| compound | space group | case | experiment | functional | atomic volume [A^3/atom] |
|---|---|---|---|---|---|
| VMo2P3 | R32 | - | - | LDA | 13.5 |
| B2BaRh3 | P6/mmm | biaxially strained by -2% in the (0001) plane | - | HSE06 | 13.4 |
| Hf2O8SiZr | I-42m | - | - | PET-OMat-S (machine-learned potential) | 10.8 |
| Pd2CuSn4 | R-3m | at 4 GPa | - | HISS | 19.8 |
| zirconium monosulfide | P4/nmm | biaxially strained by -1.6% in the (110) plane | unstrained ZrS (P4/nmm): volume 19.88 Å³/atom (diffraction) | rev-vdW-DF2 | 17.4 |
| GaRuV | I4mm | - | - | HSE03 | 13.4 |
| Rb2MgCdF6 | Fm-3m | +2.25% biaxial strain in the (001) plane | - | vdW-DF-C09 | 15.7 |
| CoRe2Sn3 | Cmmm | - | - | SevenNet-0 (machine-learned potential) | 20.0 |
| Cu2InRh | P4/mmm | +1.2% uniaxial deformation along [001] | - | HSE06 | 14.5 |
| Si7Sn3 | Imm2 | - | - | PBEsol | 23.8 |
| MgB2GeN4 | I-42m | at 4 GPa | - | r2SCAN | 8.3 |
| Ge5Si | I-4m2 | biaxially strained by +1.6% in the (001) plane | - | HSE06 | 22.8 |
| HfNiPtZn | F-43m | biaxially strained by +1% in the (111) plane | - | MS-B86bl | 15.1 |
| Ga2NAs | P3m1 | -0.5% biaxial strain in the (0001) plane | - | SCAN | 16.5 |
| Rb3Ag2I5 | Immm | - | - | SevenNet-l3i5+D3(BJ) (machine-learned potential) | 38.2 |
| F4Tl2V | I4/mmm | biaxially strained by +2.4% in the (001) plane | - | PET-OMat-S (machine-learned potential) | 18.7 |